formula; symmetry; functional; heat of formation [eV/atom]; experimental value
hexagonal Cs5GeP3; P-62m, hexagonal; r2SCAN+rVV10; -0.42; -
RbKSiF6; F-43m; DFT (r2SCAN); -3.41; -
orthorhombic AuTiTe5; Cmcm, orthorhombic; r2SCAN+rVV10; -0.36; -
CsCuCdTe2; I-4m2; r2SCAN+rVV10; -0.65; -
trigonal BaAlSn; P3m1, trigonal; DFT (r2SCAN); -0.56; -
cubic TlTaO3; Pm-3m, cubic; DFT (r2SCAN); -2.38; -
hexagonal LiBeSb; P63mc, hexagonal; DFT (r2SCAN); -0.33; -
cubic TlInBr2; Fm-3m, cubic; r2SCAN+rVV10; -0.82; -
tetragonal NiMnN; P4/mmm, tetragonal; DFT (r2SCAN); -0.37; -
hexagonal HgPo; P63/mmc, hexagonal; r2SCAN+rVV10; 0.05; -
tetragonal W3OsAl2Si6; P4/mmm, tetragonal; DFT (r2SCAN); -0.37; -
trigonal BaPb2F6; P-31m, trigonal; DFT (r2SCAN); -2.97; -
monoclinic Ba2Sb2HCl; Pm, monoclinic; r2SCAN+rVV10; -1.30; -
BaZn2P2; I4/mmm; hybrid DFT (HSE06); -0.79; -
rhombohedral Y2C; R-3m, rhombohedral; DFT (PBEsol); -0.33; -
Rb2HfI6; P21/c; r2SCAN+rVV10; -1.39; -
tetragonal Mg4Ag3Bi; P4/mmm, tetragonal; DFT (r2SCAN); -0.16; -
cubic PdTl2; Fm-3m, cubic; DFT (r2SCAN); -0.14; -
orthorhombic LiLa4AgO8; Cmmm, orthorhombic; DFT (r2SCAN); -2.94; -
YTe2; P4/nmm; vdW-DF-cx; -1.24; -
cubic Ti6InSe; Pm-3, cubic; DFT (r2SCAN); -0.29; -
BaSrTi2O6; Cm; hybrid DFT (HSE06); -3.25; -
hexagonal SrRhP; P63/mmc, hexagonal; DFT (r2SCAN); -1.03; -
tetragonal VO(AsO4); P4/n, tetragonal; r2SCAN+rVV10; -1.90; -
tetragonal Li2MgSn2; I4/mmm, tetragonal; DFT (PBE); -0.25; -
hexagonal BaNiP; P-6m2, hexagonal; DFT (r2SCAN); -0.85; -
orthorhombic KZr2Te6; Immm, orthorhombic; r2SCAN+rVV10; -0.96; -
orthorhombic AlAsO3; Pnma, orthorhombic; DFT (r2SCAN); -2.05; -
Bi2HgO4; C2/m; r2SCAN+D4; -1.05; -
orthorhombic ZnCl2; Pna21, orthorhombic; r2SCAN+D4; -1.42; formation enthalpy = -415.1 kJ/mol (at 298 K)
cubic IrAsTe; P213, cubic; r2SCAN+D4; -0.53; -
monoclinic CsBaScBr6; P21, monoclinic; r2SCAN+rVV10; -2.21; -